Simulation summary

When Li₁₀O₉Zn₄ in P4₂/nmc (+1% biaxial strain in the (001) plane) is calculated with r²SCAN+D3(BJ)-ATM, the mean atomic volume is 9.4 Å³ per atom.
When CsS₂Sc in P6₃/mmc is calculated with DD-RSH-CAM, the calculated smallest valence-to-conduction band gap at the same k-point is 4.174 eV.
When Co₂FeNi₂ in R3m is calculated with DFT (LDA), the DOS within ~0.2 eV of EF is 1.347 states/eV per atom, the spin polarization near the Fermi level is -40.50 % and the maximum atom-resolved spin moment is 1.937 μ_B.
Experimentally, As3Ga4P (alloy, F-43m) has a band gap of 1.72 eV (film, photoluminescence). When As₃Ga₄P in Amm2 is calculated with hybrid DFT (HSE06), the calculated smallest valence-to-conduction band gap at the same k-point is 1.421 eV.
When Y3Zn4Al2 in C2/m is calculated with hybrid DFT (HSE06), the calculated band gap is 0.00 eV.
We ran MACE-MPA-0 (machine-learned potential) on Ag₇Ni in I4/mmm and found that its mean atomic volume is 17.1 Å³ per atom.
We ran DFT (PBEsol) on AuCsMnTe₂ in Cmme (spins parallel) and found that its mean atomic volume is 33.1 Å³ per atom.
We ran DFT (r2SCAN) on Y3NiZn2Al3 in P-62m (+2% uniaxial strain along [0001]) and found that its DOS within ~0.2 eV of EF is 0.645 states/eV per atom and its uniaxial normal stress (compression negative) is 0.714 GPa.
Experimentally, NiO3Ti (R-3) has a volume of 10.11 Å³/atom (diffraction). When NiO₃Ti in R32 (R32 order with 88% unlike pairs) is calculated with rigid-ion Morse (force field) (remark: not the ground state), the mean atomic volume is 10.2 Å³ per atom.
We ran MS0 on PdNi2AuIn2 in Cmmm (remark: doubtful: it includes the strain energy of another functional's geometry) and found that its E_form is -0.12 eV atom⁻¹.
We ran rVV10 on TiWS2Se2 in P-3m1 (+1% biaxial strain in the (0001) plane) and found that its mean atomic volume is 20.9 Å³ per atom.
We ran DFT (LDA) on a two-dimensional structure of Br₂Cd and found that its conduction band minimum below the vacuum level is 4.11 eV.
When Br₅FTi₂ in Amm2 is calculated with rVV10, the lowest zone-center optical phonon frequency (negative if imaginary) is 45.41 cm⁻¹.
We ran r²SCAN+SOC on La₃Si₂Zn₄ in P6̄2m and found that its E_form is -0.51 eV atom⁻¹.
When F₆MgMo in P3̄1c (+1.6% biaxial strain in the (0001) plane) is calculated with mBEEF, the maximum atom-resolved spin moment is 1.747 μ_B.
When AgFRaS in P4/nmm (-1.5% uniaxial strain along [001]) is calculated with hybrid DFT (HSE06), the mean atomic volume is 22.4 Å³ per atom.